At the DFT (r2SCAN) level, hexagonal Pt$_2$Te [P6$_3$/mmc, No. 194] shows a B$_0$ of 162 GPa.
According to r2SCAN+rVV10, orthorhombic Sc$_3$SbTe$_2$ [Cmcm, No. 63] has a mass per unit volume of 5.55 g/cm3, a decomposition energy (negative if stable) of -6 meV atom⁻¹, a crystal binding energy relative to isolated atoms of 4.73 eV atom⁻¹ and a density of states at the Fermi level of 0.49 per eV per atom.
At the G0W0@r2SCAN level, wolframite-type ScNbO$_4$ (start: r²SCAN) shows a min. E$_g$^dir (G0W0, r2SCAN start) of 5.59 eV and a G₀W₀/r²SCAN gap difference E$_g$(direct) − E$_g$(fundamental) of 0.02 eV. Experiment gives it a band gap of 4.8 eV (monoclinic wolframite-type, powder, UV-vis diffuse reflectance).
According to DFT (r2SCAN), 4H-BaRhO3 [P63/mmc] has an elongation of the Wulff shape of 1.23, an equilibrium crystal shape (ECS) flatness of 1, a fraction of the Wulff shape covered by the predominant {hkl} family of 43 %, a Wulff-averaged surface energy of 1.02 J/m^2, a formation energy ΔE$_f$ for a 5 nm crystallite of -1.738 eV atom⁻¹ and a sphericity of the equilibrium crystal shape of 0.94.
At the DFT (r2SCAN) level, cubic Hf$_6$Ni$_{16}$Ge$_7$ [Fm-3m, No. 225] shows an E$_{form}$ of -0.60 eV atom⁻¹.
At the DFT (r2SCAN) level, cubic YMgCu$_4$ [F-43m, No. 216] shows a magnetic moment of 0.00 μB per atom.
According to r2SCAN+rVV10, the (2-1-12) face of trigonal BaGeTeO$_6$ [P312, No. 149] has a γ$_{surf}$ of 1.00 J/m^2.
According to DFT (r2SCAN), cubic Ba$_3$MgO [Pm-3m, No. 221] has an E$_{form}$ of -1.12 eV atom⁻¹.
According to HSE06+D3, orthorhombic BiInO$_4$ [Cmmm, No. 65] has a magnetic moment of 0.00 μB per atom.
At the DFT (r2SCAN) level, Pd8Ge2As [C2/m] shows an elastic shear modulus of 33 GPa and an elastic modulus (E) of 92 GPa.
According to r2SCANh, rhombohedral Sc$_2$(CN$_2$)$_3$ [R-3c, No. 167] has an E$_{form}$ of -0.87 eV atom⁻¹.
At the r2SCAN+rVV10 level, hexagonal Ta$_2$MnAl$_3$ [P6$_3$/mmc, No. 194] shows an elastic shear modulus of 122 GPa and an elastic modulus (E) of 292 GPa.
According to DFT (r2SCAN), Ho2Ta3Ge4 [P21/c] has a mass per unit volume of 11.66 g/cm3, a decomposition energy (negative if stable) of -61 meV atom⁻¹ and a density of states at the Fermi level of 0.40 per eV per atom.
According to DFT (r2SCAN), Ca5Al6O14 [Cmc21] has a surface oxygen vacancy formation energy of 5.58 eV.
According to DFT (PBEsol), tetragonal LaMoO$_4$ [I4$_1$/a, No. 88] has a maximum magnetic moment on an individual atom of 0.38 Bohr magnetons, a saturation magnetisation μ_0M_s of 0.00 T and an energy of the lowest non-ferromagnetic order relative to the ferromagnetic state of -2 meV per magnetic atom.
At the r2SCAN+rVV10 level, monoclinic BiGe$_3$Te$_6$ [P2$_1$/m, No. 11] shows a magnetic moment of 0.00 μB per atom.
According to r2SCAN, at 300 K with vibrations, BiBO3 [P21/c] has a mean atomic volume at room temperature (r²SCAN, lattice vibrations included) of 13.27 Å³ per atom. When it is measured, the volume is 13.07 Å³/atom (diffraction).
According to r2SCAN+U, triclinic Li$_4$Ti$_2$V$_3$O$_{10}$ [P-1, No. 2] has a mass per unit volume of 4.02 g/cm3 and a decomposition energy (negative if stable) of 31 meV atom⁻¹.
According to optB86b-vdW, hexagonal Na$_2$MgSn [P6$_3$/mmc, No. 194] has an E$_{form}$ of -0.24 eV atom⁻¹.
According to r2SCAN+rVV10, tetragonal Ta$_5$Se$_2$ [I4/mmm, No. 139] has a magnetic moment of 0.00 μB per atom.
According to r2SCAN+rVV10, the (2 1 0) face of cubic Zr$_2$Pd [Fd-3m, No. 227] has a γ$_{surf}$ of 2.05 J/m^2.
At the DFT (r2SCAN) level, spinel MnCr$_2$S$_4$ [Fd-3m, No. 227] shows a B$_0$ of 88 GPa.
According to RPBE, the (10-12) face of hexagonal TiVB$_4$ [P6/mmm, No. 191] has an E$_{ads}$(H) from RPBE of -0.67 eV.
At the DD-RSH-CAM with spin-orbit coupling level, orthorhombic YbBr$_2$ [Pbca, No. 61] shows an offset of the lowest direct gap above the band gap calculated with DD-RSH-CAM of 0.00 eV.
At the DFT (r2SCAN) level, the (0 1 0) face of triclinic Mg$_3$Al$_4$Rh(HPO$_4$)$_4$(PO$_4$)$_4$·8H$_2$O [P1, No. 1] shows a γ$_{surf}$ of 0.77 J/m^2.
According to DFT (r2SCAN), the (1 0 3) face of tetragonal ZnGa$_2$SnP$_4$ [I-42m, No. 121] has a γ$_{surf}$ of 0.92 J/m^2.
According to r2SCAN+U, tetragonal K$_2$MnV$_2$O$_7$ [P-42$_1$m, No. 113] has a mass per unit volume of 2.81 g/cm3 and a decomposition energy (negative if stable) of -13 meV atom⁻¹.
According to DD-RSH-CAM with spin-orbit coupling, CaZn4O5 [P3m1] has a computed electronic band gap of 3.40 eV.
According to hybrid DFT (HSE06), rhombohedral K$_2$TiTeO$_6$ [R3, No. 146] has a V/N of 14.8 Å³ per atom.
At the r2SCAN+rVV10 level, monoclinic (H$_3$O)$_4$HfWF$_{12}$ [C2/m, No. 12] (remark: the magnetic order is undecided) shows a magnetic moment of 0.07 μB per atom.
According to DFT (r2SCAN), triclinic SrGeO$_3$ [P-1, No. 2] has a B$_0$ of 72 GPa. Experimentally, SrGeO3 (Pm-3m) has a bulk modulus of 194 GPa (powder X-ray diffraction in a diamond anvil cell).
According to DFT (r2SCAN), orthorhombic LaCoNi$_4$ [Cmmm, No. 65] has a minimum swap energy ΔE$_{swap}$ over pairs of unlike atoms of 0.12 eV.